Ag2CuSbTe4 (#121), +1% [100] uniaxial strain by PET-OMAD-S (machine-learned potential) (remark: without LO-TO splitting) → maximum zone-center phonon frequency (no LO-TO splitting) 176 1/cm
clausthalite (lead monoselenide) by PET-MAD-S 1.6 (machine-learned potential) → average volume per atom 29.6 Å³ per atom [measured: volume = 28.45 Å³/atom (120 K, diffraction)]
Sc2TiC2 (#15) by optB86b-vdW → D(E) averaged from about 0.2 eV below to about 0.2 eV above EF 0.606 states/eV per atom
Li2InAlSeS3 (#1), -0.8% (001) biaxial strain by DFT (r2SCAN) (remark: without LO-TO splitting) → maximum zone-center phonon frequency (no LO-TO splitting) 430 1/cm